Simulation summary

When mackinawite (ferrous sulfide) is calculated with rVV10, the electronic density of states near the Fermi level (within about 0.2 eV) is 0.534 states/eV per atom, the average vF is 3.064 10⁵ m/s, the G_VRH is 28.73 GPa, the VRH-averaged elastic modulus E is 73.07 GPa, the c11 is 153.7 GPa and the c12 is 92.36 GPa.

When CoNiGeSi [Pm] (-2.4% uniaxial strain along [100], other dimensions held) is calculated with r2SCAN, the electronic density of states near the Fermi level (within about 0.2 eV) is 0.307 states/eV per atom.

We ran PBE on Sn₂CuAu [Pmma] (+4.5% shear, axes [100] and [001]) and found that its electronic density of states near the Fermi level (within about 0.2 eV) is 0.354 states/eV per atom.

We ran LDA on SnGe [Fmmm] (+2.4% shear, axes [100] and [010]) and found that its electronic density of states near the Fermi level (within about 0.2 eV) is 0.391 states/eV per atom and its average vF is 8.841 10⁵ m/s.

We ran PBE on δ-hafnium mononitride (at 4.5 GPa) and found that its electronic density of states near the Fermi level (within about 0.2 eV) is 0.307 states/eV per atom, its average vF is 10.82 10⁵ m/s, its unscreened plasma energy averaged over polarisation directions is 9.219 eV and its ρ0λ averaged over transport directions is 6.568 10⁻¹⁶ Ω m². In experiments on HfN (Fm-3m), the plasma energy is 8.09 eV (film, 295 K, Drude-Lorentz fit to published optical spectra).

When an atomically thin sheet of SnZrSe₄ is calculated with WC, the electronic density of states near the Fermi level (within about 0.2 eV) is 0.202 states/eV per atom.

We ran PBE on CsCl-type TiRu and found that its electronic density of states near the Fermi level (within about 0.2 eV) is 0.273 states/eV per atom, its average vF is 6.339 10⁵ m/s, its unscreened plasma energy averaged over polarisation directions is 4.742 eV and its ρ0λ averaged over transport directions is 15.38 10⁻¹⁶ Ω m².

We ran r2SCAN on tetrataenite (NiFe) (biaxial ε∥ = -1%, (001) plane) and found that its electronic density of states near the Fermi level (within about 0.2 eV) is 0.545 states/eV per atom, its average vF is 5.581 10⁵ m/s, its near-EF spin polarization is -49.47 % and its maximum local spin moment is 2.815 μB. In the lab, unstrained NiFe (alloy, Fm-3m) shows an ordered moment of 2.6 μB (for Fe, neutron diffuse scattering).

We ran MS2 on an atomically thin sheet of WRe₃S₄Se₄ and found that its electronic density of states near the Fermi level (within about 0.2 eV) is 0.322 states/eV per atom.

When Pb2GeSi [C222] (on the lattice of Sn2GeSi) is calculated with r2SCAN, the electronic density of states near the Fermi level (within about 0.2 eV) is 0.405 states/eV per atom and the average vF is 11.70 10⁵ m/s.

We ran PBEsol+D3(BJ) on InAuCu₂ [F4̄3m] (at 16 GPa) and found that its electronic density of states near the Fermi level (within about 0.2 eV) is 0.241 states/eV per atom and its average vF is 13.40 10⁵ m/s.

We ran PBE on K2NiF4-type TiEu₂O₄ (remark: doubtful) and found that its electronic density of states near the Fermi level (within about 0.2 eV) is 0.566 states/eV per atom and its near-EF spin polarization is 82.82 %.